Simulation summary

crystal	symmetry	system	theory	remark	result	measured
Cd3MgS2Se2	P3m1	-	PBEsol	-	lowest zone-center optical phonon frequency (negative if imaginary) 30.68 cm^-1	-
Sr₂OIBr	Ima2	ε_biax = +1.5% in the (100) plane	MACE-MPA-0 (machine-learned potential)	-	volume per atom 31.7 Å³/atom	-
strontium rhodium silicide (SrRhSi)	P4/nmm	-	PBEsol+DMFT	-	largest long-lived d-shell local moment in the paramagnetic state 0.027 μ_B; largest instantaneous d-shell magnetic moment 1.132 μ_B; quasiparticle mass enhancement 1.019	-
Ti3Hf	Amm2	-	HSE06	doubtful: it includes the strain energy of another functional's geometry	formation enthalpy 0.06 eV/atom	-
tetragonal strontium hafnate	I4/mcm	ε_biax = +4.5% in the (100) plane	HISS	-	calculated min. direct gap 5.952 eV	SrHfO3 (Pnma): band gap = 6.1 eV (film, spectroscopic ellipsometry)
Hg4S2SeTe	I-42m	-	PBEsol	-	volume per atom 28.4 Å³/atom	-
RhGaS	Pmn21	-	HSE06	doubtful: two programs disagree under PBEsol	longest S bond length in the first coordination shell 2.493 Å	-
SnGe₄C	I-4m2	under 3 GPa pressure	HSE06	-	volume per atom 19.8 Å³/atom	-